r²SCAN predicts that SrZnGe [P-6m2] has a formation enthalpy of -0.60 eV per atom.
PBEsol gives tetragonal YHf₂Ru₃ [P4/mmm, tetragonal] a formation enthalpy of -0.61 eV per atom.
r²SCAN predicts that ScRhGa3 [Pm-3m] has a formation enthalpy of -0.73 eV per atom.
HSE06+D3 predicts that tetragonal Al₂SbSe₄ [P4/nnc, tetragonal] has a formation enthalpy of -0.76 eV per atom.
r2SCAN+rVV10 predicts that trigonal MgZnSeS [P3m1, trigonal] has a formation enthalpy of -1.22 eV per atom.
HSE06 gives tetragonal CdZn₄Se₄S [I4̄, tetragonal] a formation enthalpy of -0.86 eV per atom.
optB86b-vdW gives Ti5CN4 [R-3m] a formation enthalpy of -1.77 eV per atom.
r2SCAN+rVV10 predicts that tetragonal AgIn₃As₂Te₂ [P4̄m2, tetragonal] has a formation enthalpy of -0.33 eV per atom.
r²SCAN gives tetragonal CsTbTe₄ [P4/nbm, tetragonal] a formation enthalpy of -1.13 eV per atom.
r2SCAN+rVV10 predicts that monoclinic Tm₂C₂Te [C2/c, monoclinic] has a formation enthalpy of -0.94 eV per atom.
PBEsol predicts that MgFeC2 [Amm2] has a formation enthalpy of 0.21 eV per atom.
r2SCAN+U predicts that rhombohedral perovskite LaCoO₃ has a formation enthalpy of -2.55 eV per atom. Experimentally, it has a formation enthalpy of -1232 kJ/mol (powder, 298.15 K, acid solution calorimetry).
r²SCAN predicts that orthorhombic BaAgIn₄ [Cmcm, orthorhombic] has a formation enthalpy of -0.37 eV per atom.
r²SCAN predicts that TbB2C2 [P4/mbm] has a formation enthalpy of -0.55 eV per atom.
PBEsol predicts that tetragonal RbCu₄Se₃ [P4/mmm, tetragonal] has a formation enthalpy of -0.35 eV per atom.
r²SCAN gives orthorhombic Ba₂Sc₂O₅ [Ima2, orthorhombic] a formation enthalpy of -3.42 eV per atom.
r²SCAN predicts that hexagonal SrPd₅ [P6/mmm, hexagonal] has a formation enthalpy of -0.38 eV per atom.
r²SCAN gives monoclinic Ga₈O₅(BO₄)(BO₃)₃ [Cm, monoclinic] a formation enthalpy of -2.23 eV per atom.
HSE06+D3 predicts that BiGa2Se4 [P4/nnc] has a formation enthalpy of -0.62 eV per atom.
r²SCAN predicts that pyrite-type PdSb₂ has a formation enthalpy of -0.34 eV per atom.
r²SCAN gives tetragonal MnNiAl₂ [P4/mmm, tetragonal] a formation enthalpy of -0.49 eV per atom.
r²SCAN gives orthorhombic CaNiIn₃ [Pnma, orthorhombic] a formation enthalpy of -0.39 eV per atom.
r2SCAN+rVV10 predicts that β-NaAlO₂ has a formation enthalpy of -2.84 eV per atom. Measurements on it find a formation enthalpy of -1130 kJ/mol (298 K, thermochemical tables).
r²SCAN gives orthorhombic YNiGe₂ [Cmcm, orthorhombic] a formation enthalpy of -0.74 eV per atom.